Simulation summary

We ran r²SCAN+rVV10 on Ti$_3$SiC$_4$ (P-6m2) and found that its average volume per atom is 11.4 Å³ per atom. Experiment gives Zn2GeO4 (R-3) a volume of 13.41 Å³/atom (diffraction). When Zn$_2$GeO$_4$ (I-42d) is calculated with SG4, the average volume per atom is 12.1 Å³ per atom. We ran TPSS on WO$_3$ (P4/nmm) (remark: doubtful: it includes the strain energy of another functional's geometry) and found that its energy relative to the P21/c phase is -4.56 meV atom⁻¹. When Sn$_2$PbBaO$_6$ (Pmm2) is calculated with PBEsol (remark: doubtful), the hole conductivity effective mass (directional harmonic mean) is 1.357 mₑ. When PdV$_3$ (Pm-3m) is calculated with LAK (remark: doubtful: it includes the strain energy of another functional's geometry), the formation enthalpy is 0.11 eV per atom. When β-KrF2 (P42/mnm) (at 4 GPa) is calculated with r²SCAN+D3(BJ), the hole conductivity effective mass (directional harmonic mean) is 1.661 mₑ. We ran r²SCAN+rVV10 on AlTlAg$_2$Sc$_4$ (R-3m) and found that its electronic density of states near the Fermi level (within about 0.2 eV) is 0.651 states/eV per atom. We ran TASK on NaTlMnH6 (F-43m) (remark: not the ground state) and found that its calculated energy band gap is 1.58 eV. We ran r²SCAN+D3(BJ) on CO$_2$ (Pa-3) (at a pressure of 1 GPa) (remark: doubtful) and found that its hole conductivity effective mass (directional harmonic mean) is 3.826 mₑ. When Al$_5$Co$_4$Mn (P4/mmm) is calculated with PBEsol, the electronic density of states near the Fermi level (within about 0.2 eV) is 0.483 states/eV per atom, the spin polarization ratio near the Fermi energy is -16.96 %, the largest local spin magnetic moment μ$_{spin}$ is 1.934 μ_B, the magnetocrystalline anisotropy energy (positive for an easy axis) is 0.037 meV atom⁻¹, the uniaxial magnetocrystalline anisotropy constant K$_u$ (positive for easy axis) is 0.515 MJ/m³ and the atomic orbital magnetic moment (most magnetic element) is 0.033 μ_B. When YS$_2$ (P4$_2$/mnm) is calculated with SCAN, the electronic density of states near the Fermi level (within about 0.2 eV) is 1.239 states/eV per atom. We ran PBEsol on Ni$_2$PtCo (P4/mmm) and found that its frequency of the lowest Γ-point optical mode (negative values denote imaginary frequencies) is 146.0 cm-1. We ran r2SCAN on Sb$_4$MnSe$_8$ (R-3m) and found that its electronic density of states near the Fermi level (within about 0.4 eV) is 0.393 states/eV per atom, its spin polarization ratio near the Fermi energy is 9.60 % and its largest local spin magnetic moment μ$_{spin}$ is 4.253 μ_B. When Ga2AlAs3 (Cmc21) (Cmc21 order with 56% unlike pairs) is calculated with GFN1-xTB (tight binding), the energy per atom referenced to the Cmc21-ordered phase with 33% unlike pairs is -8.834 meV atom⁻¹. When Al$_4$Co$_3$Rh (P4/mmm) is calculated with WC, the electronic density of states near the Fermi level (within about 0.2 eV) is 0.493 states/eV per atom. Experiment gives Ce2O2Te (I4/mmm) a = 4.079, c = 12.892 Å (powder X-ray diffraction). When Ce2O2Te (I4/mmm) is calculated with PBEsol, the crystallographic density D$_x$ is 7.288 g/cm3, the mean nearest-neighbour (NN) spacing is 2.546 Å, the lattice parameter along the a axis is 3.983 Å, the length of lattice vector c is 12.63 Å and the average distance from the Ce site to its 4 nearest neighbors is 2.324 Å.